DFT results

WSTe (R3m), at 1 GPa by PET-MAD-S 1.6+D3(BJ) (machine-learned potential) → volume 20.7 Å³/atom
orthorhombic SnSi₃ (Cmcm, No. 63), biaxial ε_∥ = -2.25%, (100) plane by AM05 → volume 22.6 Å³/atom
orthorhombic MgHgTe₂ (Pmn2₁, No. 31) by DFT-LDA → volume 33.3 Å³/atom
hexagonal LaCaNi₄In₂ (P6̄m2, No. 187) by HSE06 hybrid DFT → volume 19.8 Å³/atom
rhombohedral MgPbF₆ (R3̄, No. 148) by optB88-vdW → volume 13.5 Å³/atom; vs experiment: volume 13.88 Å³/atom (diffraction)
rhombohedral Ti₂CO (R3m, No. 160) by DFT (PBEsol) → volume 9.8 Å³/atom
hexagonal Mg₃N₂ (P6₃/mmc, No. 194) by SevenNet-0 (machine-learned potential) → volume 12.9 Å³/atom
tetragonal Sc₃Y₂N₅ (I4/mmm, No. 139) by DFT-LDA → volume 12.3 Å³/atom
LaGe5 (Immm) by vdW-DF3-opt1 → volume 20.6 Å³/atom
tetragonal La₅ScIn₂N₂ (I4/mmm, No. 139) by r²SCAN+SOC → volume 25.5 Å³/atom
trigonal Mg₂Al₂Se₅ (P3̄m1, No. 164) by HSE06+D3 → volume 23.2 Å³/atom
Rb3At2IBr3Cl3 (Cm) by r2SCAN meta-GGA → volume 37.1 Å³/atom
tetragonal Ti₂MoB₂ (P4/mbm, No. 127) by HSE06 hybrid DFT → volume 11.3 Å³/atom
monoclinic Ag₂Ga₂GeO₆ (C2/m, No. 12), pressurized to 9 GPa by r2SCAN meta-GGA → volume 11.4 Å³/atom
orthorhombic ZnCdHg₂SeTe₃ (Pmm2, No. 25) by DFT-LDA → volume 30.5 Å³/atom
hexagonal WNi₃ (P6₃/mmc, No. 194) by r²SCAN-L → volume 11.9 Å³/atom